Computed values

## wurtzite InN (#186)
DFT-PBEsol results
volume: 15 A^3/atom
measured: volume 15.39 Å³/atom (diffraction)

## KSn<sub>4</sub>P<sub>3</sub>O<sub>12</sub> (#161), +1.2% biaxial strain parallel to (0001)
SevenNet-l3i5 (machine-learned potential) results
remark: doubtful: this method may have relaxed the cell to another structure than the given one
volume: 19 A^3/atom
measured: unstrained KSn4P3O12 (R3c): volume 16.74 Å³/atom (293 K, diffraction)

## Ti<sub>5</sub>Ga<sub>4</sub> (#193)
DFT-r2SCAN results
volume: 16 A^3/atom
measured: volume 16.21 Å³/atom (diffraction)

## W<sub>6</sub>MoN<sub>7</sub> (#187)
DFT-r2SCAN results
volume: 10 A^3/atom

## HfSi (#65)
DFT-PBEsol results
volume: 17 A^3/atom
measured: HfSi (Pnma): volume 16.97 Å³/atom (diffraction)

## Sr<sub>2</sub>HfSnO<sub>6</sub> (#83)
DFT-PBEsol results
volume: 13 A^3/atom

## Sn<sub>2</sub>Pb<sub>3</sub>Si<sub>3</sub> (#6)
DFT-r2SCAN results
remark: doubtful: it relaxed to a cell whose proportions differ from the given one's by over 8%
volume: 31 A^3/atom

## Ni2Zn2SbAs (P4mm), -0.5% uniaxial strain along [001]
PET-OMat-S (machine-learned potential) results
volume: 15 A^3/atom